Calculated properties

[SOGGA] TiNbMo6 [Amm2]: average volume per atom = 15 Å^3/atom
[r2SCAN] Ge5Si3 [Cm]: average volume per atom = 22 Å^3/atom
[PET-OMat-S (machine-learned potential)] ordered Cd0.25Zn0.75O [P-4m2]: average volume per atom = 13 Å^3/atom
[PET-OMAD-S (machine-learned potential)] GeSi4C [Cm]: average volume per atom = 17 Å^3/atom
[rVV10] BiSbS2Te [P2/m]: average volume per atom = 29 Å^3/atom
[HSE06] Ti2MoZr6N3 [C2/m], -2% uniaxial strain along [010]: average volume per atom = 17 Å^3/atom
[SOGGA] SrInO3 [Pm-3m]: average volume per atom = 14 Å^3/atom
[PBEsol] CsRbNa2S2 [P4mm]: average volume per atom = 28 Å^3/atom
[vdW-DF3-opt2] HfZrMoGa [P4mm]: average volume per atom = 18 Å^3/atom
[r2SCAN] anhydrous copper nitroprusside (FeCuC5N6O), +2.4% biaxial strain in the (001) plane: average volume per atom = 20 Å^3/atom
[SevenNet-l3i5 (machine-learned potential)] HfNbMo2N4 [P3m1]: average volume per atom = 11 Å^3/atom
[LAK] TaWMoAs3 [R3]: average volume per atom = 17 Å^3/atom
[PET-MAD-S 1.6 (machine-learned potential)] BaLa2ZnSe5 [I4/mcm]: average volume per atom = 27 Å^3/atom
[PBEsol] MgPb2Sn2Se5 [R3m]: average volume per atom = 26 Å^3/atom
[r2SCAN+SOC] NbWSi [Fmmm]: average volume per atom = 15 Å^3/atom
[MACE-MPA-0 (machine-learned potential)] Ca2PSb2 [Immm]: average volume per atom = 26 Å^3/atom
[r2SCAN] YTaO4 [C2/m]: average volume per atom = 15 Å^3/atom [experiment: YTaO4 (P2/c): volume = 12.25 Å³/atom (diffraction)]
[r2SCAN] Ba2RuInO6 [Fm-3m] (remark: not the ground state): average volume per atom = 14 Å^3/atom [experiment: Ba2RuInO6 (P-3m1): volume = 14.34 Å³/atom (diffraction)]
[r2SCAN+rVV10] B2 VRu [Pm-3m], +3% biaxial strain in the (110) plane: average volume per atom = 14 Å^3/atom [experiment: unstrained VRu (Pm-3m): volume = 13.37 Å³/atom (diffraction)]
[r2SCAN+D3(BJ)-ATM] ordered In2Si1.5Ge0.5O7 [R-3m]: average volume per atom = 10 Å^3/atom
[Tersoff (force field)] zinc-blende Si0.5Ge0.5 [F-43m]: average volume per atom = 21 Å^3/atom
[HSE06] VO [P4/nmm]: average volume per atom = 9 Å^3/atom [experiment: VO (Fm-3m): volume = 8.74 Å³/atom (diffraction)]
[PBEsol] KVTe3 [C2221]: average volume per atom = 29 Å^3/atom
[SG4] Hf3NbC2N2 [P-6m2]: average volume per atom = 12 Å^3/atom